Computed values

r2SCAN+SOC gives In2Cu [C2/c] a density of states N(E) averaged over approximately EF ± 0.2 eV of 0.310 states/eV per atom.

hybrid DFT (HSE06) gives NbNi2 [P6/mmm] a density of states N(E) averaged over approximately EF ± 0.2 eV of 0.861 states/eV per atom, a mean magnitude of the group velocity on the Fermi surface of 4.842 10⁵ m/s, a VRH shear modulus G of 21.02 GPa, an aggregate Young's modulus Y (VRH) of 61.01 GPa, an elastic modulus C11 of 272.7 GPa and an elastic modulus C12 of 233.9 GPa.

optB86b-vdW gives TiAgZnIn [P4mm] a density of states N(E) averaged over approximately EF ± 0.2 eV of 0.574 states/eV per atom and a mean magnitude of the group velocity on the Fermi surface of 3.851 10⁵ m/s.

GAM gives ZrVC [P21/m] a density of states N(E) averaged over approximately EF ± 0.2 eV of 0.833 states/eV per atom.

WC predicts that YPd5Te [P4/mmm] has a density of states N(E) averaged over approximately EF ± 0.2 eV of 0.411 states/eV per atom.

SCAN+rVV10 predicts that Hf2AlC [R-3m] (on the lattice of Hf2GaC) has a density of states N(E) averaged over approximately EF ± 0.2 eV of 0.254 states/eV per atom and a mean magnitude of the group velocity on the Fermi surface of 6.518 10⁵ m/s.

DFT (LDA) gives NaLiSe2 [P-6m2] a density of states N(E) averaged over approximately EF ± 0.2 eV of 0.384 states/eV per atom, a mean magnitude of the group velocity on the Fermi surface of 5.934 10⁵ m/s, a VRH shear modulus G of 8.70 GPa, an aggregate Young's modulus Y (VRH) of 24.19 GPa, an elastic modulus C11 of 44.07 GPa and an elastic modulus C12 of 32.07 GPa.

revTPSS gives MoRu [Pm-3m] a density of states N(E) averaged over approximately EF ± 0.2 eV of 1.776 states/eV per atom, a mean magnitude of the group velocity on the Fermi surface of 3.735 10⁵ m/s, a spin polarisation near the Fermi level of 23.19 % and a largest single-site spin moment (m_max) of 0.393 μ_B.

DFT (r2SCAN) predicts that LuPdSn [P-62m] has a density of states N(E) averaged over approximately EF ± 0.2 eV of 0.340 states/eV per atom.

v2-sregTM gives Sr3Fe2O5 [Immm] a density of states N(E) averaged over approximately EF ± 0.2 eV of 0.270 states/eV per atom, a spin polarisation near the Fermi level of -68.98 % and a largest single-site spin moment (m_max) of 3.199 μ_B. When Sr3Fe2O5 (Immm) is measured, the ordered moment is 2.76 μB (for Fe, 1.4 K, neutron powder diffraction).

DFT-PBEsol predicts that MoNi2 [Cmcm] has a density of states N(E) averaged over approximately EF ± 0.2 eV of 0.558 states/eV per atom, a VRH shear modulus G of 97.06 GPa, an aggregate Young's modulus Y (VRH) of 259.2 GPa, a direction-averaged Drude plasma frequency of 3.679 eV, a ⟨ρλ⟩ (orientational average) of 13.01 10⁻¹⁶ Ω m² and a ν_VRH of 0.335.

DFT-PBEsol gives HfTaMo4 [Cmmm] (on the lattice of TiTaMo4) a density of states N(E) averaged over approximately EF ± 0.2 eV of 0.505 states/eV per atom, a direction-averaged Drude plasma frequency of 7.119 eV and a ⟨ρλ⟩ (orientational average) of 7.908 10⁻¹⁶ Ω m².

DFT-PBEsol predicts that BaCu [Cmcm] has a density of states N(E) averaged over approximately EF ± 0.2 eV of 0.681 states/eV per atom, a mean magnitude of the group velocity on the Fermi surface of 4.180 10⁵ m/s, a direction-averaged Drude plasma frequency of 3.526 eV and a ⟨ρλ⟩ (orientational average) of 19.33 10⁻¹⁶ Ω m².

DFT (r2SCAN) gives Ta2Co [I4/mcm] a density of states N(E) averaged over approximately EF ± 0.2 eV of 0.833 states/eV per atom.

DFT (r2SCAN) gives L11 CuNi a density of states N(E) averaged over approximately EF ± 0.2 eV of 0.791 states/eV per atom, a mean magnitude of the group velocity on the Fermi surface of 4.006 10⁵ m/s, a spin polarisation near the Fermi level of -53.14 % and a largest single-site spin moment (m_max) of 0.457 μ_B.

r2SCAN+SOC predicts that AuCuAl [P3m1] (on the lattice of AuCuZn) has a density of states N(E) averaged over approximately EF ± 0.2 eV of 0.227 states/eV per atom and a mean magnitude of the group velocity on the Fermi surface of 10.64 10⁵ m/s.

hybrid DFT (HSE06) gives LaCaAuAg [F-43m] (on the lattice of SrCaAuAg) a density of states N(E) averaged over approximately EF ± 0.2 eV of 0.731 states/eV per atom and a mean magnitude of the group velocity on the Fermi surface of 5.166 10⁵ m/s.

mBEEF predicts that Ru3Rh2Pt [P3m1] has a density of states N(E) averaged over approximately EF ± 0.2 eV of 1.033 states/eV per atom.

DFT-PBEsol predicts that MoAu [Cmme] has a density of states N(E) averaged over approximately EF ± 0.2 eV of 0.679 states/eV per atom and a mean magnitude of the group velocity on the Fermi surface of 5.270 10⁵ m/s.

WC gives zeta-V4C3 a density of states N(E) averaged over approximately EF ± 0.2 eV of 0.486 states/eV per atom.

AM05 predicts that NbTi2RuN4 [P3m1] (on the lattice of NbMo2RuN4) has a density of states N(E) averaged over approximately EF ± 0.2 eV of 0.711 states/eV per atom.

AM05 gives BaPtGa3 [I4mm] a density of states N(E) averaged over approximately EF ± 0.2 eV of 0.486 states/eV per atom.

TASK predicts that Mn2FeZn [P4/mmm] has a density of states N(E) averaged over approximately EF ± 0.2 eV of 0.615 states/eV per atom, a mean magnitude of the group velocity on the Fermi surface of 3.882 10⁵ m/s, a spin polarisation near the Fermi level of -50.72 % and a largest single-site spin moment (m_max) of 3.415 μ_B.

DFT (LDA) predicts that Ti2Li [I4/mmm] has a density of states N(E) averaged over approximately EF ± 0.2 eV of 0.791 states/eV per atom and a mean magnitude of the group velocity on the Fermi surface of 2.953 10⁵ m/s.